Simulation summary

SCAN predicts that cubic indium(III) phosphide (F-43m) (ε_biax = -4.5% in the (001) plane) has an energy difference ΔE with respect to the unstrained lattice of 36.03 meV per atom and a mean in-plane stress σ∥ (positive = tensile) of -4.780 GPa.
GLLB-SC predicts that α-beryllium chloride (ε_biax = -2% in the (100) plane) has a CBM effective mass of 0.65 m_0.
DFT (PBEsol) gives CsCNTe (Pnma) a calculated energy band gap of 2.98 eV.
DFT (PBEsol) predicts that In₃Ga₂AlAs₆ (C2) has a mean atomic volume of 25.3 A^3/atom.
DFT (PBEsol) predicts that In₃Al₂As₅ (I-4m2) has a CBM effective mass of 0.03 m_0.
DFT (PBEsol) predicts that disilicon dinitride oxide (Si₂N₂O) (Cmc2₁) (+2% [001] uniaxial strain, lateral dimensions fixed) has a minimum optical phonon frequency ω_min at the Γ point (imaginary modes negative) of 161.6 1/cm, a one-third of the trace of the high-frequency dielectric tensor of 3.387 and a long-wavelength refractive index n∞ averaged over polarisation directions of 1.840. In experiments on unstrained Si2N2O (Cmc21), the refractive index is 1.74 (at 589 nm, least principal value).
DFT-LDA predicts that AlB₇N₈ (Cm) (at 4 gigapascals) (remark: doubtful) has a CBM effective mass of 0.92 m_0.
DFT (PBEsol) predicts that a 2D sheet of vanadium disulfide (VS₂) has a work function of 5.49 eV.
SevenNet-l3i5+D3(BJ) (machine-learned potential) predicts that Sc2Te3 (R-3m) has a mean atomic volume of 28.1 A^3/atom. When Sc2Te3 (Fddd) is measured, the volume is 29.41 Å³/atom (298 K, diffraction).
AM05 predicts that a 2D sheet of PbZnTe₂ (+1% in-plane biaxial strain) (remark: doubtful) has an ionisation energy of 5.38 eV.
r2SCAN meta-GGA predicts that NbVMoO₈ (Cm) (+2% [001] uniaxial strain, lateral dimensions fixed) has a ⟨dNN⟩ of 1.777 Å, a shortest center-to-vertex distance in the V coordination polyhedron of 1.604 Å and a longest V bond length in the first coordination shell of 1.729 Å.
rVV10 predicts that ZrMo3Te8 (Pm) (at 1 GPa) has a density of states within about 0.4 eV of the Fermi energy of 0.508 states/eV per atom.
DFT (PBE) gives a 2D sheet of WMoTe₄ a minimum optical phonon frequency ω_min at the Γ point (imaginary modes negative) of 71.35 1/cm.
PET-OMAD-S (machine-learned potential) gives cadmoselite (cadmium selenide) (ε_biax = -0.8% in the (11-20) plane) a mean atomic volume of 28.0 A^3/atom. When unstrained CdSe (P63mc) is measured, the volume is 28.05 Å³/atom (diffraction).
DFT (PBEsol) predicts that Ti₃SiS₈ (C2/m) has a calculated energy band gap of 0.00 eV.
DFT (PBE) predicts that a 2D sheet of platinum(IV) oxide (PtO₂) has an ionisation energy of 6.96 eV.
DFT (PBEsol) predicts that Cd₃SeTe₂ (I-4m2) (ε_biax = -1.6% in the (001) plane) has an energy difference ΔE with respect to the unstrained lattice of 2.410 meV per atom and a mean in-plane stress σ∥ (positive = tensile) of -0.689 GPa.
DFT (PBEsol) gives KAgTe (P4/nmm) a lattice constant a of 4.720 Å, a lattice parameter c of 7.880 Å, a crystal density of 5.195 g/cm3, a ⟨dNN⟩ of 3.080 Å, a shortest center-to-vertex distance in the Te coordination polyhedron of 2.887 Å and a longest Te bond length in the first coordination shell of 2.887 Å.
GFN1-xTB (tight binding) gives InGaAlAs₃ (Cm) a Hill-averaged shear modulus GH of 19.44 GPa, a VRH-averaged elastic modulus E of 52.64 GPa, a ν_VRH of 0.354, an empirically estimated Vickers hardness of 2.936 GPa, a polycrystalline P-wave velocity of 4.093 km s⁻¹ and an aggregate shear-wave velocity VS of 1.947 km s⁻¹.
DFT (PBEsol) gives CuFeV₂O₇ (C2) a formation energy of -1.86 eV/atom.
vdW-DF-cx gives boron nitride (BN) (P-6m2) (sheared by +0.75% between the [1-100] and [0001] axes) (remark: doubtful: differences from other cells or methods may come from unequal k-meshes, smearings or other settings) a minimum optical phonon frequency ω_min at the Γ point (imaginary modes negative) of 55.05 1/cm.
PBE+D3(BJ) predicts that InGa₃Se₃S (P3m1) (sheared by +1.5% between the [11-20] and [0001] axes) has a calculated minimum direct energy gap of 0.574 eV.
DFT (PBEsol) predicts that ilmenite-type LiNbO3 (R-3) has a lattice constant a of 5.195 Å, a lattice parameter c of 14.18 Å, a crystal density of 4.445 g/cm3, a ⟨dNN⟩ of 1.936 Å, a shortest center-to-vertex distance in the O coordination polyhedron of 1.886 Å and a longest O bond length in the first coordination shell of 2.239 Å. Measurements on it find a = 5.212, c = 14.356 Å (diffraction). Measurements on LiNbO3 (R3c) find a density of 4700 kg/m³ (single crystal, trigonal 3m).
MACE-MPA-0 (machine-learned potential) gives TiNbN₂ (P321) (remark: without LO-TO splitting) a maximum zone-center phonon frequency (no LO-TO splitting) of 628 1/cm.
DFT (PBEsol) predicts that TiTaCo8Cu2 (R3m) has a mean atomic volume of 11.5 A^3/atom.
DFT-LDA predicts that Fe3AlH (Pm-3m) has a density of states within about 0.2 eV of the Fermi energy of 0.740 states/eV per atom, a spin polarization around the Fermi energy of -84.71 % and a max. atomic spin moment ms of 2.116 μ_B.
revPBE gives cubic gallium(III) phosphide a mean atomic volume of 21.7 A^3/atom. Experimentally, it has a volume of 20.24 Å³/atom (diffraction).
DFT (PBEsol) gives MnFe₃ (Pmm2) (ε_biax = -0.8% in the (010) plane) a mean atomic volume of 9.8 A^3/atom.
DFT (PBEsol) gives HfMn₃Fe₃Ge₆ (P2) a lattice constant a of 4.967 Å, a b lattice parameter of 7.979 Å, a lattice parameter c of 4.985 Å, a crystal density of 9.143 g/cm3, a ⟨dNN⟩ of 2.487 Å and a β (conventional cell) of 119.5 degrees.
DFT (PBEsol) gives Nb₅ZrN₆ (P-3m1) a density of states within about 0.4 eV of the Fermi energy of 0.452 states/eV per atom.
PET-OMat-S (machine-learned potential) predicts that CoRuSi2Ge2 (R-3m) has a stiffness matrix element C44 of 54.70 GPa.
LAK gives terbium dihydride (TbH₂) (Fm-3m) (ε_biax = -2.25% in the (111) plane) (remark: not the ground state) a Fermi velocity averaged over the Fermi surface of 6.175 10⁵ m/s, a spin polarization around the Fermi energy of -21.86 % and a max. atomic spin moment ms of 5.860 μ_B. When unstrained TbH2 (Fm-3m) is measured, the ordered moment is 7.9 μB (for Tb, 4 K, powder neutron diffraction).